Calculated properties

## GaInS3 (R3c), (11-20)-oriented surface, 12.7 Å thick layer
DFT (PBEsol) results
theoretical smallest direct gap: 1.410 eV
measured: bulk GaInS3 (P61): band gap 2.73 eV (imaging spectroscopic ellipsometry)

## Mo2SeTe3 (P3m1), neutral selenium monovacancy, 24 atoms per supercell
HSE06 hybrid DFT results
theoretical widest gap near the Fermi level: 0.238 eV
theoretical gap between filled and empty levels: 0.238 eV

## O4OsPt (Cmmm), (010)-oriented surface, 9.7 Å thick layer
DFT (PBE) results
mean distance to the nearest neighbour: 1.989 Å
distance between the film's outermost nuclei: 8.874 Å
shortest distance between two atoms: 1.941 Å

## hafnium titanate (HfTiO4) (Pmn21), (100)-oriented surface, 7.8 Å thick layer
DFT (PBEsol) results
electron affinity: 3.4 eV